Calculated properties

| compound | space group | case | method | remark | result | experimental value |
|---|---|---|---|---|---|---|
| beryllium telluride | P4/nmm, No. 129 | - | HSE06+D3(BJ) | - | theoretical lowest direct bandgap 2.591 eV | BeTe (zinc blende, F-43m): smallest direct gap = 4.1 eV (300 K, optical reflection) |
| NaCl-type indium(II) telluride | - | ε_biax = -1.2% in the (111) plane | hybrid DFT (HSE06) | - | theoretical energy band gap 0.0 eV | unstrained InTe (tetragonal TlSe-type, I4/mcm): band gap = 0.4 eV (77 K, scanning tunnelling spectroscopy) |
| Al6N5P | P31m, No. 157 | under biaxial strain of +2.4% in the (0001) plane, other dimensions fixed | DD-PBE0 | - | theoretical energy band gap 4.2 eV | - |
| KRb2ScCl6 | R-3 | - | DFT (PBEsol) | - | stiffness matrix element C11 28.74 GPa; stiffness matrix element C12 16.00 GPa; stiffness matrix element C13 10.62 GPa; stiffness matrix element C33 21.60 GPa; stiffness matrix element C44 3.60 GPa; largest normal-mode wavenumber at the simulation cell's Brillouin-zone center 290.2 cm^-1 | - |
| Ge3S2Se | Immm | - | WC | doubtful: it includes the strain energy of another functional's geometry | heat of formation -0.3 eV atom⁻¹ | - |
| KAuS | Pnma | - | PET-MAD-S 1.6 (machine-learned potential) | - | heat of formation -0.9 eV atom⁻¹ | - |
| SnSi6C | Pm, No. 6 | ε_biax = -1.5% in the (100) plane | r2SCAN+rVV10 | - | mean atomic volume 18 Å3/atom | - |
| germanium disulphide | I-42d, No. 122 | ε_biax = -1.2% in the (110) plane | MACE-MPA-0 (machine-learned potential) | - | mean atomic volume 25 Å3/atom | unstrained GeS2 (I-42d): volume = 22.88 Å³/atom (diffraction) |
| LiRu2B2 | P4/mbm | - | MACE-MPA-0 (machine-learned potential) | - | lowest zone-center optical phonon frequency (negative if imaginary) 132.3 cm^-1 | - |
| Sc2SeTe2 | R-3m, No. 166 | sheared by +2.25% between the [1-100] and [11-20] axes | DFT (LDA) | - | lowest zone-center optical phonon frequency (negative if imaginary) 58.56 cm^-1 | - |
| SrZn2As2 | P-3m1, No. 164 | - | SOGGA11-X | - | theoretical energy band gap 2.7 eV | - |
| Sc2CrMn2Fe | C2/m, No. 12 | - | DFT (r2SCAN) | doubtful | D(E) averaged from about 0.2 eV below to about 0.2 eV above E_F 0.769 states/eV per atom; degree of spin polarisation around E_F -52.26 %; largest local spin magnetic moment μ_spin 3.212 Bohr magnetons | - |